Calculated properties

monoclinic WMoSe₆ [C2/m, No. 12]
functional: GFN1-xTB (tight binding)
v_t (polycrystal): 2.491 km s⁻¹
θ_D from the mean sound velocity: 300.2 K

tetragonal Si₇Sn [I-42m, No. 121]
functional: r²SCAN0
calculated direct band gap: 1.890 eV

monoclinic Mg₃RbKGeP₄ [P2, No. 3], +2.4% [001] uniaxial strain, lateral dimensions fixed
functional: RS-DDH
calculated band-gap energy: 1.92 eV

orthorhombic TaCs₃Te₂Po₂ [Fmm2, No. 42]
functional: hybrid DFT (HSE06)
lowest zone-center optical phonon frequency (negative if imaginary): 23.77 cm^-1

tetragonal Li₂KRbSe₂ [P4mm, No. 99]
functional: DFT (LDA)
static k value: 8.2

hexagonal GaGe₅ [P-6m2, No. 187]
functional: BLYP
remark: doubtful: it includes the strain energy of another functional's geometry
formation energy: 0.52 eV/atom

cubic MgHe₂TiF₆ [Fm-3m, No. 225]
functional: r²SCAN0
calculated band-gap energy: 8.01 eV

rhombohedral Ga₂TeSe [R-3m, No. 166], applied [11-20]–[1-100] shear of +3%
functional: DFT (r2SCAN)
N(E) within ~0.2 eV of E_F: 0.405 states/eV per atom
Fermi-surface average of v_F: 9.307 10⁵ m/s
E_strained − E_unstrained: 1.903 meV atom⁻¹
τ: 0.790 GPa

low-pressure magnesium boronitride, ε_biax = -0.75% in the (0001) plane
functional: hybrid DFT (HSE06)
volume: 12.2 A^3/atom
measured: unstrained Mg3BN3 (P63/mmc): volume 12.46 Å³/atom (diffraction)

cubic cesium hexabromoselenate(IV) [Fm-3m, No. 225]
functional: DFT-PBEsol
volume: 33.9 A^3/atom

monoclinic BiLi₂Rb₂Cs₂Sb [Pm, No. 6]
functional: DFT-PBEsol
v_t (polycrystal): 1.241 km s⁻¹
θ_D from the mean sound velocity: 119.8 K

orthorhombic Li₄K₂AsSb [Pmm2, No. 25]
functional: hybrid DFT (HSE06)
calculated band-gap energy: 1.29 eV

trigonal In₂AuPd [P-3m1, No. 164], ε_biax = -3% in the (0001) plane
functional: DFT-PBEsol
volume: 20.3 A^3/atom

AgIn2 [Fm-3m]
functional: PET-OMAD-S (machine-learned potential)
polycrystalline Poisson's ratio ν (Hill average): 0.405
v_L (polycrystal): 3.004 km s⁻¹
v_t (polycrystal): 1.199 km s⁻¹
θ_D from the mean sound velocity: 141.3 K

monoclinic Sr₄O₃F₂ [C2/m, No. 12]
functional: DFT (r2SCAN)
volume: 18.9 A^3/atom

rhombohedral RbCd₄P₂Bi [R-3m, No. 166]
functional: r²SCAN+SOC
calculated band-gap energy: 0.00 eV

trigonal Al₃GaN₄ [P3m1, No. 156], under 15 GPa pressure
functional: DFT (r2SCAN)
cell length a: 3.062 Å
length of lattice vector c: 9.845 Å
volumetric mass density: 4.293 g/cm3
average nearest-neighbour interatomic distance: 1.859 Å
min. Ga–1NN distance: 1.886 Å
maximum distance from Ga to its first-shell neighbors: 1.927 Å

tetragonal VY₂PO₈ [I-4m2, No. 119]
functional: MN15-L
hole effective mass m_h* harmonically averaged over directions: 4.379 m0

monoclinic Al₂In₄NSb₂As₃ [Pm, No. 6]
functional: mBEEF
remark: doubtful: it includes the strain energy of another functional's geometry
formation energy: -0.18 eV/atom

InAlN2 [Pmc21]
functional: DFT (r2SCAN)
volume: 12.8 A^3/atom

tetragonal RuY₂Si [P4/mmm, No. 123]
functional: hybrid DFT (HSE06)
N(E) within ~0.2 eV of E_F: 0.336 states/eV per atom
Fermi-surface average of v_F: 6.521 10⁵ m/s
G_H: 46.54 GPa
E_VRH: 120.6 GPa
elastic constant C11: 161.2 GPa
elastic constant C12: 78.92 GPa

tetragonal YBaF₅ [P4/mmm, No. 123], ε_biax = -1.5% in the (001) plane
functional: DFT-PBEsol
remark: without LO-TO splitting
highest-frequency Γ mode without LO–TO splitting: 430 cm^-1

Hf2Ir [P4/mmm]
functional: DFT-PBEsol
N(E) within ~0.2 eV of E_F: 0.844 states/eV per atom
G_H: 65.11 GPa
E_VRH: 172.7 GPa
elastic constant C11: 243.7 GPa
elastic constant C12: 156.7 GPa
elastic constant C13: 123.3 GPa

monoclinic CaHOAt [C2/m, No. 12]
functional: AM05
hole effective mass m_h* harmonically averaged over directions: 0.683 m0